Simulation summary

Formula & Symmetry & Method & Remark & Formation energy [eV/atom] & measured \\
\hline
ZrNb$_2$IrSi$_4$ & Pm & DFT (PBEsol) & - & -0.61 & - \\
Hf$_3$ZrS$_3$Se$_5$ & P3m1 & LAK & doubtful: it includes the strain energy of another functional's geometry & -1.59 & - \\
Zr$_2$Ni$_3$O$_8$ & C2/c & PBE+U & - & -2.27 & - \\
HfWO$_4$ & Pc & RPBE & doubtful: it includes the strain energy of another functional's geometry & -2.46 & - \\
CoIn$_2$Ni & P4/mmm & MACE-MPA-0 (machine-learned potential) & - & 0.01 & - \\
LuY & P$\bar{6}$m2 & DFT (PBEsol) & - & 0.01 & - \\
CoCuSbP & P3m1 & DFT-LDA & - & -0.09 & - \\
GeS2 & Pa-3 & r2SCAN meta-GGA & doubtful: it includes the strain energy of another functional's geometry & 0.04 & GeS2 (P21/c): formation enthalpy = -125 kJ/mol (at 298 K, by fluorine bomb calorimetry) \\
NaMgHCl$_2$ & P2/m & PBE+D3(BJ) & - & -1.37 & - \\
ScYAl$_2$O$_6$ & R3 & DFT (PBE) & doubtful: it includes the strain energy of another functional's geometry & -3.21 & - \\
Nb$_2$WTiO$_8$ & Pm & DFT (PBE) & - & -2.49 & - \\
Ti$_2$NiSi & I$\bar{4}$m2 & DFT (PBE) & doubtful: it includes the strain energy of another functional's geometry & -0.47 & - \\